bismuth iron oxide (Bi2FeO6) [P321] by r2SCAN+U -> V/N 12.9 Å^3/atom
perovskite LaErO3 by r²SCAN -> V/N 14.9 Å^3/atom; vs measured: volume 15.00 Å³/atom (diffraction)
rubidium copper tantalum telluride (Rb2CuTaTe4) [Fddd] by strained cells' stresses (r2SCAN+rVV10) -> longitudinal modulus used as AMSET input 26 GPa
CdAl4As4S [P1] by HSE -> theoretical direct band gap 2.54 eV
magnesium vanadium oxide (Mg4VO5) [C2/m], temperature: 300, mass of: V, mass: 24.3 by Boltzmann equation in the hybrid HSE06, with V's mass set to 24.3 -> mean relative phonon linewidth at 300 K (BTE, HSE06, one element's mass changed) 0.68 %, relative coherence contribution to the lattice thermal conductivity at 300 K (BTE, HSE06, mass of one element modified) 2.37 %, four-phonon scattering fraction for heat-carrying phonons at 300 K (BTE, HSE06, one element's mass changed) 8.6 %, phonon mean free path at 50% cumulative lattice thermal conductivity at 300 K (BTE, HSE06, one element's mass changed) 37.8 nm
La4PtIn12 intermetallic [Im-3m] by r²SCAN -> resistivity ρ at 300 K 31.4 uOhm cm
wurtzite-derived zinc silicon nitride by r²SCAN -> r2SCAN-BTE κ_l ∥ a at 300 K 49.51 W/m-K, BTE-calculated b-direction phonon thermal conductivity κ_ph at 300 K in r2SCAN 52.51 W/m-K, c-axis κ_lat at 300 K from first-principles Boltzmann transport (r²SCAN) 61.84 W/m-K, r2SCAN BTE mean free path Λ_50 at 50% thermal conductivity accumulation at 300 K 691.2 nm, lattice contribution to the thermal conductivity at 300 K (directional average, single isotope per element, r2SCAN + BTE) 56.49 W/m-K, four-phonon scattering rate of heat-carrying phonons normalized to their total rate at 300 K (Boltzmann equation, r2SCAN functional) 3.8 %
Nb6MoRu intermetallic [I4/mmm], (103) slab by r2SCAN+rVV10 -> γ_surf 3.10 J m-2
chalcopyrite silver aluminium diselenide by HSE06 with spin-orbit coupling where it matters, averaged at 300 K, over all directions -> avg. m_h* at the HSE06 level 0.93 m₀
ordered Ga0.75Al0.25N [Pm] by Boltzmann equation in r2SCAN -> r2SCAN BTE coherent share of κ_lat at 300 K 0.00 %, ratio of maximum to minimum directional lattice thermal conductivity at 300 K from the Boltzmann transport equation with the r2SCAN functional 1.30, worst-direction phonon thermal conductivity k_ph at 300 K (Boltzmann transport, r2SCAN) 126.53 W/m-K, average phonon linewidth-to-frequency ratio at 300 K from the Boltzmann transport equation with r2SCAN 0.30 %, directionally averaged lattice contribution to the thermal conductivity at 300 K (DFT, r2SCAN) 141.3 W/m-K
V8O15 [P-1] by r²SCAN -> max. atomic moment 1.14 μB, J_s 0.51 T, abs(P(E_F)) 100 %, ferromagnetic stabilization energy relative to the lowest competing magnetic order 14 meV per magnetic atom
MnFeSi2 [P21], (010) surface by r²SCAN -> γ_surf 1.88 J m-2